Computed values

Cd2AsCl [#156], +2% uniaxial strain along [0001], other dimensions held by PBEsol => energy relative to the unstrained cell 0.584 meV/atom, uniaxial stress, positive in tension 0.587 GPa
ZnGeHf2P4 [#82] by PET-MAD-S 1.6 (machine-learned potential) => bulk modulus 64 GPa
sodium monosulfide [#194] by GW (G₀W₀@PBE) => calculated band gap 3.11 eV
chromium monosilicide [#194], spins alternating (0001) planes by HSE06 => largest spin moment on one atom 2.765 μB
WRu2 [#227] by RPBE => density of states within about 0.2 eV of the Fermi level 1.319 states/eV per atom
β-disodium disulfide [#194], at 2 GPa by PBE (remark: without LO-TO splitting) => highest zone-center phonon 440 cm-1 [experiment: NaS (P63/mmc) at ambient pressure: highest zone-centre phonon = 450 cm⁻¹ (powder, Raman)]
Ba2TiNbO6 [#123] by PBEsol => volume 13.0 Å³/atom
PtAg3 [Pm-3m], +2.25% biaxial strain in the (001) plane by PBE => volume 17.3 Å³/atom
SrPbPI [#25] by GLLB-SC (remark: doubtful) => electron effective mass 0.82 m_e
Ge2MnSe4, 2D form by LDA => calculated band gap 0.00 eV
La2PbSnO6 [P4/mmm] by LDA (remark: doubtful: it includes the strain energy of another functional's geometry) => formation energy -2.04 eV/atom
Sc5In2N7 [#71], Immm order with 29% unlike pairs by r2SCAN => calculated band gap 1.03 eV
CdInAlO4 [Imma], +4.5% biaxial strain in the (001) plane by LDA => calculated smallest direct gap 1.017 eV
WSi2 [P6/mmm] by PW91 => calculated band gap 0.00 eV [experiment: WSi2 (hexagonal, P6222): band gap = 0.4 eV (film, from temperature dependence of resistivity, resistivity versus temperature)]
cubic perovskite barium metatitanate, +3% uniaxial strain along [111] by PBEsol => lattice constant a 3.997 Å, density 6.069 g/cm³, mean distance to the nearest neighbour 2.157 Å, shortest distance from O to its first shell of neighbours 1.998 Å, longest distance from O to its first shell of neighbours 1.998 Å, mean transverse strain -0.604 % [experiment: unstrained BaTiO3 (cubic perovskite, Pm-3m): a = 4.01 Å (just above 120 C); unstrained BaTiO3 (cubic, Pm-3m): density = 6.017 g/cm³ (above 393 K)]
zinc-blende CdTe [F-43m] by PBE+D3(BJ) => shear modulus (Hill average) 12.48 GPa, Young's modulus (Hill average) 33.92 GPa, elastic constant C11 49.97 GPa, elastic constant C12 35.36 GPa, elastic constant C44 17.86 GPa [experiment: shear modulus = 14.2 GPa, Young's modulus = 37 GPa (zincblende), C11 = 56.2 GPa (zinc blende, 77 K), C12 = 37.4 GPa (single crystal, 300 K), C44 = 20.4 GPa (cubic)]
FeRhNiAl [#47], on the lattice of FeRhPtAl by PBEsol => magnetic moment 0.96 μB/atom
CdZn3S2Se2 [#156], +1.2% uniaxial strain along [1-100] by PBE => lattice constant a 4.043 Å, lattice constant c 13.27 Å, density 4.727 g/cm³, mean distance to the nearest neighbour 2.442 Å, shortest distance from Se to its first shell of neighbours 2.470 Å, longest distance from Se to its first shell of neighbours 2.601 Å
BNT [#99] by PBE => calculated band gap 2.37 eV [experiment: NaBiTi2O6 (alloy, R3c): band gap = 3.26 eV (diffuse reflectance)]
Cd2AsI [#187] by PBEsol => density of states within about 0.2 eV of the Fermi level 0.254 states/eV per atom, mean Fermi velocity 5.175 10⁵ m/s
AuGaO2 [#166] by PBEsol => formation energy -1.25 eV/atom
vysotskite (PdS) [P42/m], at 6 GPa by PBEsol => volume 16.3 Å³/atom [experiment: PdS (P42/m) at ambient pressure: volume = 17.07 Å³/atom (diffraction)]
Sn2S3Se [#11], -1.5% biaxial strain in the (001) plane by PBE+D3(BJ) => longest distance from Se to its first shell of neighbours 2.690 Å, strain normal to the (001) plane 1.360 %
Zr4Al3C6 [#194], at 2.5 GPa by PBEsol => volume 12.0 Å³/atom
Cr3Rh2Sn2 [#194] by PBE => formation energy 0.16 eV/atom
SiGe3O8 [C2], -2.4% biaxial strain in the (010) plane by PBEsol => electron effective mass 0.49 m_e
HgZnS2 [#186], +0.8% uniaxial strain along [11-20] by r2SCAN => lowest optical phonon at the zone centre (negative if imaginary) 23.44 cm⁻¹
HfTlAlBi2 [#115], -1.6% biaxial strain in the (100) plane by PBEsol => density of states within about 0.2 eV of the Fermi level 0.678 states/eV per atom, energy relative to the unstrained cell 3.187 meV/atom, mean in-plane stress, positive in tension -1.066 GPa
Ba2SnPbO6 [P4/mmm], at 5 GPa by PBEsol => volume 14.4 Å³/atom
NaLiSO [P3m1] by revPBE (remark: doubtful: it includes the strain energy of another functional's geometry) => formation energy -0.94 eV/atom
TiSnS2Se2, 2D form by PET-OMat-S (machine-learned potential) => formation energy -0.73 eV/atom
CaLa2TiO6 [#14], +1.5% uniaxial strain along [010] by LDA => energy relative to the unstrained cell 1.374 meV/atom, uniaxial stress, positive in tension 2.259 GPa